Simulation summary

Ba3Ti3PO8 [Cm], close pair | r²SCAN | shortest P···P pair distance d<sub>min</sub> 2.283 Å
ClK<sub>2</sub>ORb [P4/mbm] | MACE-MPA-0+D3(BJ) (machine-learned potential) | volume per atom 28 Å3/atom
VAl4O7 [Cmcm], Nb substituting for V, 1 in 4 | r²SCAN | net spin magnetization integrated over the cell 6 μB | largest on-site spin moment 2.408 μB
V6GeSb [Pm-3], Si substituting for Ge, 1 in 4 | HSE06 | density of states within about 0.4 eV of the Fermi energy 0.675 states/eV per atom
Sn<sub>4</sub>SSe<sub>7</sub> [Cm, no. 8], 2D slab, 2-layer | SCAN | harmonic mean of the directional hole effective masses 0.347 mₑ
Pd<sub>2</sub>Cu<sub>2</sub>Sn [C2/m, no. 12], (001) surface, film thickness 13.6 Å | MACE-MPA-0 (machine-learned potential) | surface energy σ 1.3 J m-2
SrZn2P2 [I4/mmm], (101) surface, 11.2 Å film | HSE06 | computed minimum direct band gap 1.752 eV [observed: bulk SrZn2P2 (P-3m1): smallest direct gap = 1.89 eV (powder, diffuse reflectance)]
CaGa<sub>2</sub>Sn [Pnma, no. 62] | PBEsol | computed bandgap energy 0.0 eV
Ta<sub>2</sub>Re<sub>5</sub> [C2/m, no. 12] | HISS+SOC | computed bandgap energy 0.0 eV
SbAsTe3 [Pnma], sheet, 3 layers | sX-LDA | computed minimum direct band gap 0.860 eV
AlSiP<sub>3</sub> [Pnma, no. 62], (100) surface, film thickness 8.8 Å | MACE-MPA-0 (machine-learned potential) (remark: doubtful: the cells may differ in a second way, such as a distortion that only some of them made, so their differences needn't come from the stated change) | surface energy σ 0.5 J m-2
Mg<sub>2</sub>Cd<sub>2</sub>S<sub>3</sub>Se [Cm, no. 8], (010) surface, film thickness 10.3 Å | HSE06 | IP 6.6 eV
MnNiSn [F-43m, no. 216], (110) surface, film thickness 10.2 Å | MS-B86bl (remark: doubtful) | spin polarization ratio near the Fermi energy -0.23 %
BaAg2GaSn [P4/nmm] | PBEsol | density of states within about 0.4 eV of the Fermi energy 0.515 states/eV per atom
CsVCl<sub>6</sub> [F-43m, no. 216], Ge incorporated on the vanadium sublattice, 1 out of 4 | r²SCAN | net spin magnetization integrated over the cell 1 μB | largest on-site spin moment 0.115 μB
ZrOsAs [P31m, no. 157], Al incorporated on the As sublattice (next to 6 Os and 3 Zr), 1 out of 9 | LDA (remark: doubtful: the cells may differ in a second way, such as a distortion that only some of them made, so their differences needn't come from the stated change) | density of states within about 0.4 eV of the Fermi energy 0.459 states/eV per atom
CoPt<sub>2</sub>O<sub>6</sub> [P-31m, no. 162] | PET-OMat-S (machine-learned potential) | incompressibility 132 GPa
Al<sub>8</sub>PAs<sub>5</sub>Sb<sub>2</sub> [Cm, no. 8], neutral As vacancy (site 4 of 5), calculated in a cell of 32 atoms | PBEsol | average displacement of first-nearest-neighbor atoms away from the defect site -0.250 Å | largest host-atom relaxation distance 0.602 Å
ZrTi<sub>2</sub>Fe<sub>3</sub> [P4/mmm, no. 123], Co incorporated on the Fe sublattice (next to 6 Fe, 4 Ti and 4 Zr), 1 out of 12 | r²SCAN (remark: doubtful) | net spin magnetization integrated over the cell 6.504 μB
KBaVF<sub>6</sub> [P3m1, no. 156] | r²SCAN+D3(BJ) | largest on-site spin moment 1.633 μB
Ta2V2Si4AsP3 [I4mm] | HSE06 | formation energy -0.6 eV per atom
Ba<sub>2</sub>MgB<sub>2</sub>S<sub>6</sub> [C2/m, no. 12], (100) surface, film thickness 5.0 Å | MGGAC | IP 4.6 eV
RuIn3, (100) film, about 7 Å thick, with Ga for the outermost In | BEEF-vdW | density of states within about 0.2 eV of the Fermi energy 0.345 states/eV per atom
chalcopyrite magnesium germanium phosphide, Ga incorporated on the Ge sublattice, 1 out of 10 | r²SCAN | lattice constant a 5.767 Å | unit-cell parameter c 10.62 Å | doped-site bond distance d<sub>avg</sub>, averaged over the 4 nearest neighbours 2.357 Å | volume change per atom 0.123 %